Simulation summary

| compound | symmetry | case | theory | remark | highest-frequency Γ mode without LO–TO splitting [cm-1] | lab value |
|---|---|---|---|---|---|---|
| orthorhombic InBNSb | Pmm2, no. 25 | - | PET-MAD-S 1.6 (machine-learned potential) | without LO-TO splitting | 1021 | - |
| tetragonal InAlSb2 | P-4m2, no. 115 | - | PBE | without LO-TO splitting | 302 | - |
| GaTe | - | sheet, +3% biaxial strain in its plane | r²SCAN | without LO-TO splitting | 281 | - |
| zinc blende CdSe | F-43m, no. 216 | - | AM05 | without LO-TO splitting | 172 | zone-centre TO phonon = 169 cm⁻¹ (zincblende, 300 K) |
| rhombohedral perovskite LaAlO3 | - | +0.75% uniaxial strain along [11-20] | MACE-MPA-0 (machine-learned potential) | without LO-TO splitting | 712 | - |
| tetragonal Ba2TiMnO6 | P4/mmm, no. 123 | - | PET-OMat-S (machine-learned potential) | not the ground state; without LO-TO splitting | 573 | - |
| cubic perovskite CsCdF3 | Pm-3m | +2% biaxial strain in the (001) plane, other dimensions held | PBEsol | without LO-TO splitting | 374 | - |
| orthorhombic HgCdSeTe | Pmm2, no. 25 | - | Stillinger-Weber (force field) | without LO-TO splitting | 232 | - |
| BaSrO2 | P4/mmm | - | r²SCAN | without LO-TO splitting | 296 | - |
| cubic SnGe | F-43m, no. 216 | at 4 GPa | MACE-MPA-0 (machine-learned potential) | without LO-TO splitting | 223 | - |
| orthorhombic B4P2AsSb | Pmm2, no. 25 | -1% uniaxial strain along [001] | r²SCAN | without LO-TO splitting | 746 | - |
| tetragonal HfTa2C3 | I4/mmm, no. 139 | - | PBE | without LO-TO splitting | 638 | - |
| ZrTiSi2 | Cmmm | - | PET-OMAD-S (machine-learned potential) | without LO-TO splitting | 358 | - |
| alpha-B6O | - | - | PBEsol | without LO-TO splitting | 1149 | - |
| half-Heusler TiCoAs | - | +4.5% shear strain between [001] and [110] | PET-OMAD-S (machine-learned potential) | without LO-TO splitting | 291 | - |
| B32 NaTl | - | - | r2SCAN+SOC | without LO-TO splitting | 157 | - |
| rhombohedral In3GaSbP3 | R3m, no. 160 | - | LDA | without LO-TO splitting | 315 | - |
| B2 IrAl | Pm-3m, no. 221 | - | r²SCAN | without LO-TO splitting | 297 | - |
| Sb2SeTe2 | - | nanosheet, +4.8% biaxial strain in its plane | PW91 | without LO-TO splitting | 162 | - |
| MgPb2S2Se | P3m1 | - | SevenNet-l3i5 (machine-learned potential) | without LO-TO splitting | 313 | - |
| rutile SnO2 | P42/mnm, no. 136 | +0.75% uniaxial strain along [001] | revPBE | without LO-TO splitting | 675 | unstrained SnO2 (rutile, P42/mnm): highest zone-centre phonon = 782 cm⁻¹ (single crystal, B2g) |
| tetragonal ScAlN2 | P4/mmm, no. 123 | - | PW91 | without LO-TO splitting | 619 | - |
| tetragonal Pb3S2Se | I4/mmm, no. 139 | +0.5% biaxial strain in the (001) plane | PET-OMat-S (machine-learned potential) | without LO-TO splitting | 178 | - |
| tetragonal AgPbAs | P42/mmc, no. 131 | at 6 GPa | PBEsol | without LO-TO splitting | 307 | - |
| tetragonal GeSi7 | P-4m2, no. 115 | -3% biaxial strain in the (001) plane, other dimensions held | PBE | without LO-TO splitting | 526 | - |
| tetragonal In2PAs | P-4m2, no. 115 | -2% biaxial strain in the (100) plane | LDA | without LO-TO splitting | 317 | - |
| cubic Sr2HgOsO6 | Fm-3m, no. 225 | - | MACE-MPA-0 (machine-learned potential) | without LO-TO splitting | 770 | - |
| SnGe3Te4 | R-3m | - | PBEsol | without LO-TO splitting | 159 | - |
| orthorhombic WIrO4 | Pmmm, no. 47 | - | MACE-MPA-0 (machine-learned potential) | doubtful: it relaxed to a cell whose proportions differ from the given one's by over 8%; without LO-TO splitting | 581 | - |
| rhombohedral Ba2BiSbO6 | R-3, no. 148 | -1.6% biaxial strain in the (10-10) plane | PBEsol | without LO-TO splitting | 667 | - |
| rhombohedral InGa4As2Sb3 | R3m, no. 160 | - | PET-OMat-S (machine-learned potential) | without LO-TO splitting | 240 | - |
| tetragonal BaTiO3 | P4mm, no. 99 | -1.5% biaxial strain in the (001) plane | PBEsol | without LO-TO splitting | 543 | unstrained BaTiO3 (P4mm): highest zone-centre phonon = 515 cm⁻¹ (single crystal, Raman) |